First-principles data

InBN2 (P-4m2, #115), biaxial ε_∥ = +1%, (001) plane by GGA-PBEsol -> average volume per atom 10.0 Å³ per atom
CsCl-type CuY by r²SCAN -> average volume per atom 20.8 Å³ per atom
B2 RuAl (Pm-3m) by GGA-PBEsol -> average volume per atom 13.2 Å³ per atom; vs measured: volume = 13.39 Å³/atom (diffraction)
zinc-blende GaAs (F-43m), +3% biaxial strain in the (111) plane by PET-OMat-S (machine-learned potential) -> average volume per atom 25.0 Å³ per atom; vs measured: unstrained GaAs (F-43m): volume = 22.59 Å³/atom (diffraction)
body-centered cubic niobium by PET-OMat-S (machine-learned potential) -> average volume per atom 18.3 Å³ per atom; vs measured: volume = 17.98 Å³/atom (diffraction)
Au2S (Pn-3m), at 1 GPa by rSCAN -> average volume per atom 24.2 Å³ per atom; vs measured: Au2S (Pn-3m) at ambient pressure: volume = 21.09 Å³/atom (diffraction)
fluorite-type cobalt disilicide (Fm-3m, #225), under uniaxial strain of -3% in the [001] direction by GGA-PBEsol -> average volume per atom 12.4 Å³ per atom; vs measured: unstrained CoSi2 (Fm-3m): volume = 12.87 Å³/atom (diffraction)
SnGeSi4 (I-4m2, #119) by PET-OMAD-S (machine-learned potential) -> average volume per atom 22.5 Å³ per atom